Crystal & Symmetry & Case & Theory & Result & lab value \\
\hline
Ba$_2$Ti$_6$O$_{13}$ & C2/m, monoclinic & - & r2SCAN meta-GGA & shear modulus μ 71 GPa; elastic modulus 182 GPa & - \\
SrSnS$_3$ & Pnma, orthorhombic & - & r2SCAN+rVV10 & theoretical smallest direct band-gap energy E$_g$,dir 1.37 eV & - \\
Y$_5$C & R-3m, rhombohedral & - & r2SCAN meta-GGA & bulk elastic modulus 49 GPa & - \\
NbTe$_5$ & Cmcm, orthorhombic & (041)-oriented surface & r2SCAN+D4 & work function Φ 4.38 eV & - \\
Ag16Hg7PdGe8O32 & P1 & - & r2SCAN meta-GGA & bulk elastic modulus 58 GPa & - \\
TaW3 & Fm-3m & (110) surface & r2SCAN meta-GGA & surface formation energy 3.38 J m-2 & - \\
Ba2MgAsP & Cmc21 & - & r2SCAN meta-GGA & shear modulus μ 23 GPa; elastic modulus 57 GPa & - \\
Ba$_2$Sc$_2$O$_5$ & Ima2, orthorhombic & - & r2SCAN+rVV10 & crystal density 5.08 g/cc; formation energy ΔE$_{cp}$ relative to the most competing phases 41 meV per atom; crystal binding energy relative to isolated atoms 6.48 eV/atom & - \\
In$_2$VTe$_4$ & P-3m1, trigonal & - & HSE06 hybrid DFT & theoretical E$_g$ 1.13 eV & - \\
CuGe$_2$As$_3$ & Cc, monoclinic & - & r2SCAN meta-GGA & crystal density 5.46 g/cc; formation energy ΔE$_{cp}$ relative to the most competing phases -16 meV per atom; crystal binding energy relative to isolated atoms 3.43 eV/atom; D(E$_F$) 0.03 per eV per atom & - \\
AgGa$_{15}$Ge$_4$Sb$_8$Te$_4$ & Cm, monoclinic & - & r2SCAN+rVV10 & enthalpy of formation -0.16 eV/atom & - \\
CeCuSb$_2$ & P4/nmm, tetragonal & - & r2SCAN meta-GGA & enthalpy of formation -0.78 eV/atom & - \\
Zn3Sb2 & C2/m & (010) surface & r2SCAN+rVV10 & surface formation energy 0.52 J m-2 & - \\
La$_2$Pd$_4$GaGe$_3$ & P-4m2, tetragonal & (100)-oriented surface & r2SCAN meta-GGA & surface formation energy 1.20 J m-2 & - \\
ZrCu$_2$P$_2$ & P-3m1, trigonal & (10-12)-oriented surface & r2SCAN meta-GGA & surface formation energy 0.89 J m-2 & - \\
CdV$_4$O$_{10}$ & P-1, triclinic & - & r2SCAN+U & enthalpy of formation -2.26 eV/atom & - \\
Cu$_3$AsSe$_4$ & I-42m, tetragonal & - & r2SCAN meta-GGA & enthalpy of formation -0.20 eV/atom & formation enthalpy = -150 kJ/mol (at 298 K, by electromotive force measurements) \\
BaSrNiWO6 & F-43m & wavelength: 589 & HSE06 with independent particles, at 589 nm & refractive index n at 589 nm from the HSE06 band structure (below the direct band gap) 2.16; Δn at 589 nm (HSE06 bands, for hν < direct E$_g$) 0.000 & - \\
Sr$_{24}$Sb$_7$(BO$_3$)$_8$P & P-3m1, trigonal & - & r2SCAN meta-GGA & shear modulus μ 39 GPa; elastic modulus 95 GPa & - \\
Sr$_3$Hf$_2$O$_7$ & Pbcn, orthorhombic & - & r2SCAN+rVV10 & bulk elastic modulus 146 GPa & - \\
Fe$_{11}$Rh$_5$ & P4/mmm, tetragonal & - & r2SCAN meta-GGA & lowest E$_f$ (antisite pair) -0.11 eV & - \\
TiSnO4 & Cmmm & - & HSE06 hybrid DFT & net magnetic moment μ 0.00 μB per atom & - \\
Na$_3$SnF$_7$ & Imma, orthorhombic & - & r2SCAN+rVV10 & shear modulus μ 12 GPa; elastic modulus 30 GPa & - \\
GaTeCl & Pnnm & scheme: MBD-FI, parts: layers & HSE06+TS (on r2SCAN+rVV10's structures) & interlayer binding energy at the HSE06+TS level 13.7 meV/Å² & - \\